Compound & Space group & Method & Result & measured \\
\hline
orthorhombic Cr$_{3}$C$_{2}$ & - & AM05 & lattice constant a 5.413 Å; lattice constant b 2.757 Å; lattice constant c 11.341 Å & a = 5.53 Å (oP20, on the paper's own axes) \\
TiCl$_{4}$ & P2$_{1}$/c, no. 14 & PBE+D3 & lattice constant a 9.679 Å; lattice constant b 6.490 Å; lattice constant c 9.685 Å; cell angle β 102.03 degrees & - \\
cubic TiBaO$_{3}$ & Pm$\bar{3}$m, no. 221 & rVV10 & lattice constant a 4.034 Å & a = 4.01 Å (cubic, above 120 C) \\
UO2 & Fm-3m & vdW-DF2 & lattice constant a 5.587 Å & a = 5.47 Å (298 K) \\
TaCl$_{5}$ & C2/m, no. 12 & optB88-vdW & lattice constant a 18.305 Å; lattice constant b 17.818 Å; lattice constant c 5.813 Å; cell angle β 90.49 degrees & - \\
sphalerite (ZnS) & - & PBE & lattice constant a 5.446 Å & a = 5.406 Å (zincblende) \\
C40 TaSi$_{2}$ & P6$_{4}$22, no. 181 & vdW-DF3-opt2 & lattice constant a 4.792 Å; lattice constant c 6.583 Å & a = 4.773, c = 6.552 Å (CrSi2 type) \\
Hg$_{3}$Tl$_{2}$Se$_{4}$ & C2/c, no. 15 & r2SCAN & lattice constant a 12.271 Å; lattice constant b 6.979 Å; lattice constant c 13.636 Å; cell angle β 115.59 degrees & - \\
apatite Ca$_{5}$P$_{3}$O$_{12}$F & - & LDA & lattice constant a 9.196 Å; lattice constant c 6.762 Å & a = 9.367, c = 6.884 Å (fluorapatite, synthetic) \\
MgCu2-type Pt$_{2}$Tm & - & r2SCAN & lattice constant a 7.585 Å & a = 7.556 Å (MgCu2 type (C15)) \\
GaYBa$_{2}$Te$_{5}$ & Cmc2$_{1}$, no. 36 & revPBE+D3 & lattice constant a 4.434 Å; lattice constant b 19.838 Å; lattice constant c 13.904 Å & a = 4.441, b = 20.035, c = 14.053 Å (153 K, diffraction, on the paper's own axes) \\
rock-salt SrS & Fm$\bar{3}$m, no. 225 & HSE06+D3 & lattice constant a 5.941 Å & a = 6.02 Å (298 K) \\